Q: What does revTPSS give for LaP12Ru4 [No. 204]?
A: The length of lattice vector a is 8.043 angstrom.
Experimentally, it has a = 8.056 Å.

Task: estimate the vdW-DF-cx result for cubic CZr.
Answer: length of lattice vector a 4.682 angstrom
Experiment gives it a = 4.694 Å.

Task: estimate the vdW-DF2 result for CsCl-type RhY.
Answer: length of lattice vector a 3.513 angstrom
Experiment gives it a = 3.41 Å (CsCl type, 298 K).

Task: estimate the r²SCAN+D4 result for Ag3PO4 [P-43n].
Answer: length of lattice vector a 5.991 angstrom
In experiments on it, a = 6.01 Å (H2_1, diffraction).

Task: estimate the optB86b-vdW result for antifluorite Rb2S [Fm-3m].
Answer: length of lattice vector a 7.703 angstrom
Experiment gives it a = 7.65 Å.

Q: What does PBEsol give for Ba2O8V2Zn [No. 14]?
A: The length of lattice vector a is 7.863 angstrom, the b is 16.038 angstrom, the unit-cell parameter c is 6.134 angstrom and the ∠(a, c) is 90.38 °.

Q: What does revPBE+D3 give for D022 Al3Nb?
A: The length of lattice vector a is 3.784 angstrom and the unit-cell parameter c is 8.456 angstrom.
As measured, Al3Nb (I4/mmm) has a = 3.841, c = 8.641 Å.

Q: What does r²SCAN+rVV10 give for S2Zn [No. 205]?
A: The length of lattice vector a is 5.923 angstrom.
In the lab, it shows a = 5.954 Å (pyrite, synthesized under high pressure).

Q: What does revPBE give for I6Rb2Te [No. 225]?
A: The length of lattice vector a is 12.427 angstrom.

Task: estimate the rVV10 result for Y2Mo4O15 [P21/c].
Answer: length of lattice vector a 6.859 angstrom, b 9.679 angstrom, unit-cell parameter c 10.616 angstrom and ∠(a, c) 105.70 °
Experimentally, it has a = 6.811, b = 9.583, c = 10.512 Å (monoclinic, single crystal, 293 K, single-crystal X-ray diffraction, on the paper's own axes).

Task: estimate the PBE+D3 result for chalcopyrite AgInTe2.
Answer: length of lattice vector a 6.470 angstrom and unit-cell parameter c 12.789 angstrom
Measurements on it find a = 6.42, c = 12.59 Å (chalcopyrite, 298 K).

Task: estimate the LDA result for As2EuIn2 [No. 194].
Answer: length of lattice vector a 4.171 angstrom and unit-cell parameter c 17.204 angstrom
Measurements on it find a = 4.207, c = 17.849 Å (hexagonal, single crystal, 150 K, single-crystal X-ray diffraction).

Task: estimate the HSEsol result for LuMnO3 [No. 185].
Answer: length of lattice vector a 5.977 angstrom and unit-cell parameter c 11.277 angstrom
When LuMnO3 (P63cm) is measured, a = 6.038, c = 11.361 Å (293 K, diffraction).

Task: estimate the BEEF-vdW result for BaI4O12Pd [No. 1].
Answer: length of lattice vector a 6.040 angstrom, b 7.608 angstrom, unit-cell parameter c 8.356 angstrom, angle between the b and c axes 105.50 °, ∠(a, c) 95.48 ° and interaxial angle gamma 112.45 °

Q: What does HSE06+D3 give for MgO5Te2 [No. 60]?
A: The length of lattice vector a is 7.219 angstrom, the b is 10.582 angstrom and the unit-cell parameter c is 5.877 angstrom.
Experimentally, it has a = 7.239, b = 10.658, c = 5.988 Å (295 K, diffraction, on the paper's own axes).

Q: What does optB86b-vdW give for rhombohedral Bi [No. 166]?
A: The length of lattice vector a is 4.563 angstrom and the unit-cell parameter c is 11.765 angstrom.
Experimentally, it has a = 4.546, c = 11.862 Å (hexagonal axes, 298 K, asymmetric X-ray film method).

Task: estimate the OFR2 result for Tl [No. 194].
Answer: length of lattice vector a 3.483 angstrom and unit-cell parameter c 5.502 angstrom
As measured, it has a = 3.457 Å (α, hP2).

Task: estimate the rVV10 result for zircon-type ErO4V.
Answer: length of lattice vector a 7.132 angstrom and unit-cell parameter c 6.317 angstrom
When ErO4V (I41/amd) is measured, a = 7.096, c = 6.273 Å (powder).

Task: estimate the rev-vdW-DF2 result for Pd2ZrIn [Fm-3m].
Answer: length of lattice vector a 6.582 angstrom
As measured, it has a = 6.553 Å (polycrystal, powder X-ray diffraction).

Q: What does PBE give for La3LuSe6 [No. 58]?
A: The length of lattice vector a is 14.773 angstrom and the b is 17.792 angstrom.
As measured, it has a = 14.62, b = 17.574, c = 4.154 Å (193 K, diffraction, on the paper's own axes).

Q: What does LAK give for L12 PdCu3 [Pm-3m]?
A: The length of lattice vector a is 3.769 angstrom.
In the lab, it shows a = 3.7 Å (L1_2 (AuCu3 type), composition approximate).

Q: What does PBEsol give for nickelphosphide (Ni3P)?
A: The length of lattice vector a is 8.844 angstrom and the unit-cell parameter c is 4.319 angstrom.
When Ni3P (I-4) is measured, a = 8.956 Å (Ni3P type, annealed at 850 °C, in Ni-P-Sn multiphase sample, XRD).

Q: What does optB86b-vdW give for tetragonal TlS [I4/mcm]?
A: The length of lattice vector a is 7.774 angstrom and the unit-cell parameter c is 6.896 angstrom.
As measured, it has a = 7.787, c = 6.807 Å (synthetic).

Task: estimate the r2SCAN result for orthorhombic YFeO3 [Pnma].
Answer: length of lattice vector a 5.601 angstrom, b 7.600 angstrom and unit-cell parameter c 5.269 angstrom
In the lab, it shows a = 5.591, b = 7.605, c = 5.283 Å (orthorhombic perovskite, 300 K, Pnma setting, powder XRD, on the paper's own axes).